We ran BLYP on ZnGeAs2 [Ama2] and found that its calculated energy band gap is 0.00 eV. Experimentally, ZnGeAs2 (I-42d) has a band gap of 1.15 eV. We ran LDA on arsenic incorporated on the selenium sublattice in Pb2SnS2Se [No. 164] (sublattice concentration 1/4) (remark: doubtful) and found that its ΔE_sub is 1.18 eV. We ran GGA-PBEsol on CsKPdH6 [No. 216] and found that its static k value is 6.8. We ran GGA-PBEsol on In substituting for Al in ZrNb2Al [P4/mmm] (1 in 8) and found that its average DOS within approximately ±0.4 eV of the Fermi level is 0.944 states/eV per atom. We ran LDA on SrCaSi [No. 157] and found that its calculated highest occupied to lowest unoccupied eigenvalue gap is 0.000 eV. When TiMo3Se3Te5 [No. 1] is calculated with rVV10 (remark: doubtful: it relaxed to a cell whose proportions differ from the given one's by over 8%), the average DOS within approximately ±0.4 eV of the Fermi level is 0.494 states/eV per atom. When Co2Pt2Ni3 [No. 166] is calculated with r2SCAN+rVV10 (remark: doubtful: it includes the strain energy of another functional's geometry), the heat of formation is 0.02 eV atom⁻¹. When Y3RhGa3Sn2 [P-62m] is calculated with r²SCAN, the average DOS within approximately ±0.2 eV of the Fermi level is 0.324 states/eV per atom. When Ca3Hf2TaN6 [C2/m] is calculated with HSE06, the average DOS within approximately ±0.4 eV of the Fermi level is 0.132 states/eV per atom. We ran PET-MAD-S 1.6 (machine-learned potential) on zircon-type scandium orthovanadate [No. 141] and found that its bulk modulus K is 154 GPa. In experiments on it, the bulk modulus is 178 GPa (zircon, 300 K, high-pressure powder XRD). We ran GGA-PBEsol on Ag2SnSi3As6 [P1] and found that its Hill-averaged shear modulus G_H is 26.49 GPa, its isotropic Young's modulus in the Voigt–Reuss–Hill (VRH) scheme is 70.00 GPa, its largest normal-mode wavenumber at the simulation cell's Brillouin-zone center is 394.1 cm-1, its mixing enthalpy with respect to Cc AgSn2As3 and Cc AgSi2As3 is 9.380 meV/atom, its ν_H is 0.321 and its isotropic aggregate V_P is 4.411 km s⁻¹. We ran r²SCAN on Ti4CoAl3 [Cm] and found that its shortest nearest-neighbor distance is 2.543 Å.